First-principles data

## Sn2NbTiO6 (tin niobium titanium oxide) (I4mm, tetragonal)
PBE results
density of states within about 0.2 eV of the Fermi level: 0.230 states/eV per atom

## HfNb4N5 (hafnium niobium nitride) (I4/m, tetragonal), [001], [100] shear strain component = +4.5%
WC results
density of states within about 0.2 eV of the Fermi level: 0.321 states/eV per atom

## Sr2CuWO6 (strontium copper tungsten oxide) (Fm-3m, cubic)
PBEsol results
density of states within about 0.2 eV of the Fermi level: 0.194 states/eV per atom
spin polarisation near the Fermi level: -91.15 %
largest spin moment on one atom: 0.640 μB
lab value: Sr2CuWO6 (I4/m): ordered moment 0.57 μB (for Cu, at 3 K, by neutron diffraction, on a powder)

## FeB-type HfSi, -3% equibiaxial strain in (001)
r²SCAN results
density of states within about 0.2 eV of the Fermi level: 0.219 states/eV per atom

## intermetallic NbCo2Pt (P4/mmm, tetragonal), +2% uniaxial strain parallel to [110]
r²SCAN results
density of states within about 0.2 eV of the Fermi level: 0.328 states/eV per atom
mean Fermi velocity: 3.701 10⁵ m/s
spin polarisation near the Fermi level: -47.56 %
largest spin moment on one atom: 0.759 μB

## GeIn2S2Te2 (Imm2, orthorhombic), using the GeBi2S2Te2 cell parameters
PBE results
density of states within about 0.2 eV of the Fermi level: 0.361 states/eV per atom

## TaMoC2 (P-6m2)
AM05 results
density of states within about 0.2 eV of the Fermi level: 0.430 states/eV per atom
mean Fermi velocity: 5.848 10⁵ m/s

## B2 NiAl (Pm-3m, cubic)
PBE results
density of states within about 0.2 eV of the Fermi level: 0.422 states/eV per atom
mean Fermi velocity: 7.313 10⁵ m/s

## In2Al3NSb4 (R3m)
PBEsol results
density of states within about 0.2 eV of the Fermi level: 0.157 states/eV per atom

## intermetallic La2Au4AgAl (R-3m, rhombohedral)
PW91 results
density of states within about 0.2 eV of the Fermi level: 0.498 states/eV per atom

## B33 ZrNi, pressurized to 15 GPa
LDA results
density of states within about 0.2 eV of the Fermi level: 0.700 states/eV per atom
mean Fermi velocity: 3.122 10⁵ m/s

## Mn2SnS4 (manganese tin sulfide) (Cmmm, orthorhombic), (001) biaxial strain, ε∥ = +2.4%, ε⊥ = 0
PBEsol results
remark: doubtful
density of states within about 0.2 eV of the Fermi level: 0.062 states/eV per atom